DFT results

r2SCAN+rVV10 run on BaPdF4 (I4/mcm) finished: enthalpy of formation = -2.83 eV/atom
r2SCAN+rVV10 run on Na2(N3)Cl (R-3m, no. 166) finished: enthalpy of formation = -0.82 eV/atom
HSE06+D3 run on WMo2Se2S4 (P3m1, no. 156) finished: enthalpy of formation = -0.84 eV/atom
r²SCAN run on Zn5Ga12O2N14 (Pnnm, no. 58) finished: enthalpy of formation = -0.65 eV/atom
r²SCAN run on Pt8AsS15 (P2/m, no. 10) finished: enthalpy of formation = -0.44 eV/atom
r2SCAN+rVV10 run on (PH4)Cl·3HF (P1, no. 1) finished: enthalpy of formation = -0.97 eV/atom
r²SCAN run on Be3GeS5 (C2221, no. 20) finished: enthalpy of formation = -0.91 eV/atom
r²SCAN run on Mg3B7 (P6/m, no. 175) finished: enthalpy of formation = -0.07 eV/atom
r²SCAN run on TlCuS (P4/nmm, no. 129) finished: enthalpy of formation = -0.34 eV/atom [experiment: formation enthalpy = -88.31 kJ/mol (298 K, EMF of cells with a Cu+ solid electrolyte)]
r²SCAN run on RuP (P-1, no. 2) finished: enthalpy of formation = -0.63 eV/atom
r²SCAN run on ThNiSn (P63mc) finished: enthalpy of formation = -0.69 eV/atom
r²SCAN run on Ba3BO4F (I4/mcm, no. 140) finished: enthalpy of formation = -3.06 eV/atom
r2SCAN+D4 run on Bi2As2O5S (P-1, no. 2) finished: enthalpy of formation = -1.17 eV/atom
HSE06+D3 run on (SF3)(BF4) (R3) finished: enthalpy of formation = -2.29 eV/atom [experiment: (SF3)(BF4) (phase not stated): formation enthalpy = -2025 kJ/mol (298 K)]
r²SCAN run on HgZnSn2P4 (I-4, no. 82) finished: enthalpy of formation = -0.14 eV/atom
PBEsol run on Nd3Th4N7 (R3, no. 146) finished: enthalpy of formation = -1.62 eV/atom
r²SCAN run on LaSiI (P-3m1, no. 164) finished: enthalpy of formation = -1.27 eV/atom
HSE06 run on CaEuB12O8N8 (C2, no. 5) finished: enthalpy of formation = -2.00 eV/atom
r²SCAN run on PdSi3P4 (Pmn21, no. 31) finished: enthalpy of formation = -0.25 eV/atom
r2SCAN+rVV10 run on YInN2 (R-3m, no. 166) finished: enthalpy of formation = -1.03 eV/atom
r2SCAN+U run on Mg6NiO8 (Fm-3m) finished: enthalpy of formation = -2.63 eV/atom
HSE06 run on Sr4SbNSe (I4mm) finished: enthalpy of formation = -1.28 eV/atom
r²SCAN run on Cr5PoTe4 (I4/m, no. 87) finished: enthalpy of formation = -0.31 eV/atom
r2SCAN+rVV10 run on RbLi2ErCl6 (P312) finished: enthalpy of formation = -2.40 eV/atom